Calculated properties

cotunnite HfO2 in Pnma, +2.4% biaxial strain in the (001) plane, other dimensions held by DFT-PBEsol => calculated band gap 3.3 eV; vs experiment: unstrained HfO2 (phase not stated): band gap = 5.8 eV
monoclinic NaHClBr in Cm, +1.5% biaxial strain in the (100) plane by DFT-HSE06 => calculated band gap 5.7 eV
InCu2Sn4 in R-3m, -1% biaxial strain in the (11-20) plane by HSE12 => calculated band gap 0.0 eV
rhombohedral Na2PbHgCl6 in R3, +1.5% uniaxial strain along [1-100] by DFT (LDA) => calculated band gap 2.2 eV
wolframite-type InVO4 in P2/c, +0.75% biaxial strain in the (100) plane by r²SCAN+SOC => calculated band gap 1.9 eV
tetragonal ZnAl6SiN8 in P-42m, on the lattice of ZnGa6SiN8 by HISS+SOC => calculated band gap 4.4 eV
Pb3Ge5 in Pmm2 by HSEsol => calculated band gap 0.0 eV
beta1-Cu3Al in Fm-3m, -1% biaxial strain in the (111) plane by DFT-HSE06 => calculated band gap 0.0 eV
tetragonal YZnSi in I4_1md by DFT-HSE06 => calculated band gap 0.0 eV
rhombohedral Sr2Rh3Zn in R-3m by DFT-r2SCAN => calculated band gap 0.0 eV
1T-TaSe2 by HSEsol => calculated band gap 0.0 eV; vs experiment: TaSe2 (P63/mmc): band gap = 0 eV (a metal, no gap)
orthorhombic MgHg2Se2Te in Imm2 by vdW-DF-cx => calculated band gap 0.2 eV
tetragonal BaTaNO2 in P4mm by AM05 => calculated band gap 1.3 eV; vs experiment: BaTaNO2 (cubic perovskite, Pm-3m): band gap = 1.8 eV (powder, diffuse reflectance)
PtRh in R-3m by DFT (LDA) => calculated band gap 0.0 eV
HfPt2Au in I4/mmm, -1% biaxial strain in the (001) plane by DFT-HSE06 => calculated band gap 0.0 eV
tetragonal ZrTa3C4 in I4/mmm by DFT (LDA) => calculated band gap 0.0 eV
tetragonal BeZnTe2 in P-4m2, +1.5% uniaxial strain along [001], other dimensions held by DFT (LDA) => calculated band gap 1.7 eV
CrB-type ScSi, at 7.5 GPa by DFT (LDA) => calculated band gap 0.0 eV; vs experiment: ScSi (Cmcm) at ambient pressure: band gap = 0 eV (metallic, no gap)
tetragonal Ba2As in I4/mmm by HSE03 => calculated band gap 0.0 eV
tetragonal LuCuS2 in P-42_1m by DFT-HSE06 => calculated band gap 2.2 eV
cubic ordered Mg0.5Cd0.5Sc in Fm-3m, on the lattice of MgSc2In by HSE03 => calculated band gap 0.0 eV
rhombohedral BaTiO3 in R-3, on the lattice of BaZrO3 by DD-r²SCANH => calculated band gap 5.8 eV; vs experiment: unstrained BaTiO3 (phase not stated): band gap = 3.41 eV (polycrystal, thermal gap extrapolated to 0 K from high-temperature redox enthalpies, high-temperature equilibrium conductivity)
monoclinic ordered Mg0.25Cd0.75Se0.25Te0.75 in Pm, on the lattice of MgCd3STe3 by DFT-HSE06 => calculated band gap 1.6 eV
rhombohedral ordered Hg0.4Zn0.6S0.8Se0.2 in R3m, on the lattice of Cd2Zn3S4Se by DFT-HSE06 => calculated band gap 1.3 eV
tetragonal BaZnCd3 in I4mm by HISS => calculated band gap 0.0 eV
orthorhombic CrCu5 in Cmmm by SOGGA (remark: not the ground state) => calculated band gap 0.0 eV
tetragonal Pb2BiNbO6 in P4/mmm by PBEsol+DMFT => calculated band gap 0.0 eV
triclinic ordered In0.5Ga0.25Al0.25Sb0.75As0.25 in P1 by DFT-r2SCAN => calculated band gap 0.5 eV
tetragonal K2CaCdBi2 in P-4m2, on the lattice of K2CaCdSb2 by DFT-HSE06 => calculated band gap 0.8 eV
orthorhombic NbTaCo in Imma, on the lattice of NbTaV by DFT-HSE06 => calculated band gap 0.0 eV
tetragonal TiRhCu2Al8 in P422 by DFT-r2SCAN => calculated band gap 0.0 eV
W2Nb2Si7Ge in I4mm by DFT-PBEsol => calculated band gap 0.0 eV